DFT results

[SOGGA] Zn₃Pd₃Mg₅Lu (Imm2): V/N = 16.8 Å³ per atom
[PET-OMAD-S (machine-learned potential)] V (Im-3m): V/N = 12.9 Å³ per atom [observed: volume = 13.73 Å³/atom (diffraction)]
[HISS] Al₂AgNaS₄ (I4̄), +2% (001) biaxial strain: V/N = 22.0 Å³ per atom
[DFT (LDA)] GaLaTe₂ (Pmc2₁): V/N = 27.6 Å³ per atom
[OFR2] W₂YB₆ (P6/mmm): V/N = 9.6 Å³ per atom
[PET-OMat-S (machine-learned potential)] Zn2GeSiSb4 (I-42m): V/N = 29.0 Å³ per atom
[PET-OMat-S (machine-learned potential)] Fe6Ir2RhAu3 (C2/m): V/N = 14.2 Å³ per atom
[DFT-PBEsol] chalcopyrite cadmium silicon diphosphide, +1.2% uniaxial strain parallel to [110]: V/N = 21.0 Å³ per atom
[mBEEF] B3 beryllium monosulfide, -2% (110) biaxial strain: V/N = 13.9 Å³ per atom
[DFT-HSE06] antiperovskite Li₃SeF: V/N = 12.4 Å³ per atom
[PET-MAD-S 1.6 (machine-learned potential)] Al₈La₃Ba (P3m1): V/N = 23.2 Å³ per atom
[r2SCAN+D3(BJ)] Mg6HfO8 (Fm-3m): V/N = 10.3 Å³ per atom
[N12] Cd4S3Te (Cm), -1% uniaxial strain along [100]: V/N = 27.0 Å³ per atom
[DFT-HSE06] Ga₂At₃ (I4₁/amd), +1.5% (110) biaxial strain: V/N = 38.3 Å³ per atom
[DFT-PBEsol] Ga₂Co₃FeCr₂C₂ (Fmmm): V/N = 10.6 Å³ per atom
[r2SCAN+SOC] Ba2Sr2Ca4Si3Ge (I4mm): V/N = 32.7 Å³ per atom